DFT results

According to r2SCAN+rVV10, tetragonal Cd1 K1 Sb1 in P4/nmm, tetragonal has a calculated band gap E_g of 0.07 eV.

At the DFT-r2SCAN level, orthorhombic Ge1 Pd1 Sc1 in Pnma, orthorhombic shows a total magnetic moment per atom of 0.00 μB/atom.

At the DFT-HSE06 level, trigonal C1 F2 Y2 in P-3m1, trigonal shows a calculated band gap E_g of 1.95 eV.

According to r2SCAN, from the optical spectrum, Zr2AsTe2 in R-3m has a plasma frequency of the conduction electrons of 3.64 eV.

According to DFT-r2SCAN, tetragonal Al2 In1 Lu1 in P4/mmm, tetragonal has an energy above the lowest-energy combination of other phases of 56 meV per atom and a density of states at the Fermi level of 0.33 per eV per atom.

At the r2SCAN+rVV10 level, cubic H6 Hg1 Os1 Sr1 in F-43m, cubic shows a total magnetic moment per atom of 0.00 μB/atom.

At the DFT-r2SCAN level, orthorhombic Sr1 Zn2 in Imma, orthorhombic shows a formation energy from the elements of -0.25 eV per atom.

At the DFT-r2SCAN level, trigonal C1 Ir7 Ru2 in P3m1, trigonal shows a V/N of 13.2 A^3/atom.

In the lab, Cs1 Cu1 Se3 Zr1 (Cmcm) shows a volume of 26.32 Å³/atom (153 K, diffraction). At the r2SCAN+rVV10 level, orthorhombic Cs1 Cu1 Se3 Zr1 in Cmcm, orthorhombic shows a V/N of 26.4 A^3/atom.

At the DFT-r2SCAN level, monoclinic Hf2 O8 Ta1 Y1 in P2/c, monoclinic shows a total magnetic moment per atom of 0.00 μB/atom.

According to DFT-r2SCAN, KNaAl2Te4 in P4/mcc has a high-frequency dielectric constant of 6.16.

At the DFT-r2SCAN level, monoclinic Ga2 Mg2 O5 in C2/m, monoclinic shows a formation energy from the elements of -2.48 eV per atom.

At the the Bethe-Salpeter equation (on r2SCAN's bands) level, Ba2HfSbO6 in R3m (gap: G0W0) shows a BSE binding energy of the lowest singlet exciton of 0.497 eV, an energy offset ΔE of the lowest optically bright exciton from the lowest singlet state of 0.000 meV, an energy of the first non-dark singlet exciton relative to the lowest singlet of 0.000 meV, a total oscillator strength of the lowest bright exciton of 1.72 per nm³, a f_osc (first bright exciton, optimal polarization) of 2.6 per nm³ and a singlet–triplet exchange splitting of the lowest exciton of 244.1 meV.

According to the Wannier-Mott model (on r2SCAN's masses and permittivity), orthorhombic Ag1 Br1 Hg1 Te1 in Pbam, orthorhombic has an exciton Bohr radius (Wannier-Mott model) of 14.2 Å and an E_b (Wannier-Mott) of 0.074 eV.

At the DFT-r2SCAN level, trigonal F2 O3 Rb6 Te2 in P3m1, trigonal shows a formation energy from the elements of -1.86 eV per atom.

According to DFT-r2SCAN, hexagonal Cd1 Pt1 Sr1 in P-62m, hexagonal has a total magnetic moment per atom of 0.00 μB/atom.

At the r2SCAN+rVV10 level, rhombohedral Ge3 La4 S12 in R3c, rhombohedral shows a calculated Kane energy E_P of the lowest direct interband transition of 0.00 eV.

According to DFT-r2SCAN, trigonal Ag2 P2 Th1 in P-3m1, trigonal (remark: without LO-TO splitting) has a maximum zone-center phonon frequency (no LO-TO splitting) of 290 cm^-1.

At the DFT-PBEsol level, Na2Ag2Sn in R-3m (wavelength: 633, thickness: 10) shows a CIE 1976 colour parameter b* of -10, a CIELAB chroma C*_ab of 17, a flat-surface solar absorptance of 38 %, a daylight transmittance at a film thickness of 10 nm of 38 %, a width of the photon-energy range with indefinite permittivity of 0.00 eV and a polarization contrast in reflectance at 633 nm of 22 points.

At the r2SCAN+rVV10 level, orthorhombic P1 Pd1 S1 in Pbcn, orthorhombic (remark: without LO-TO splitting) shows a maximum zone-center phonon frequency (no LO-TO splitting) of 483 cm^-1.

According to DFT-r2SCAN, rhombohedral Lu2 Mg3 Pd5 in R-3m, rhombohedral has a formation energy from the elements of -0.80 eV per atom.

At the DFT-r2SCAN level, orthorhombic Ge2 Na3 O7 Sc1 in Pnma, orthorhombic shows a formation energy from the elements of -2.30 eV per atom.

At the r2SCAN+rVV10 level, tetragonal Sb2 Si1 V4 in I4/mcm, tetragonal shows a largest principal plasma frequency of 2.35 eV and an ω_p,max/ω_p,mid of 1.5.

According to DFT-r2SCAN, monoclinic Ca3 Cl2 O6 Se2 in C2/m, monoclinic (remark: without LO-TO splitting) has a maximum zone-center phonon frequency (no LO-TO splitting) of 835 cm^-1.

According to PBEsol, Reuss's bound at 300 K, rhombohedral Mg1 Tl1 in R-3m, rhombohedral has a bulk modulus in the Reuss approximation at 300 K calculated with the PBEsol functional of 35 GPa.

According to DFT-PBEsol, Th2GeP in R-3m has an electrical resistivity of a square nanowire 8 nm wide at 300 K of 46.8 micro-ohm cm.

According to r2SCAN, for the best-conducting or the mean polarisation, monoclinic B5 Os3 Sr2 in C2, monoclinic has a lowest plasmon energy (best-conducting or mean polarization) of 17.10 eV.

According to DFT-r2SCAN, hexagonal Cu2 Mg1 Pr1 in P6₃/mmc, hexagonal has a crystallographic density D_x of 6.06 g cm⁻³, an energy above the lowest-energy combination of other phases of 27 meV per atom and a density of states at the Fermi level of 0.87 per eV per atom.

According to DFT-r2SCAN, rhombohedral Ba3 Ca1 Pt1 in R3m, rhombohedral has a formation energy from the elements of -0.39 eV per atom.

According to PBEsol+U, of the electrons alone, at long wavelengths, CaCuF4 in I4/mcm has a linear birefringence of 0.040 and an optical index n of 1.596.

According to DFT-r2SCAN, monoclinic C1 N2 Pb1 in C2/m, monoclinic has an electron effective mass in the lightest direction of 0.47 m_0, a largest principal value of the conduction-band effective mass tensor of 0.71 m_0, a DOS effective mass of electrons m_de of 0.58 m_0, a vertical energy gap from the conduction band edge to the next band up of 0.76 eV, a minimum interband spacing to the next-higher band over near-edge electron states of 0.67 eV and an effective hole mass m_h* along the direction of smallest mass of 0.35 m_0.

At the DFT-r2SCAN level, hexagonal Ca1 Cu1 Rh1 Zn3 in P-6m2, hexagonal shows a line resistivity at 8 nm linewidth and 300 K (square cross-section, r2SCAN) of 17.7 micro-ohm cm.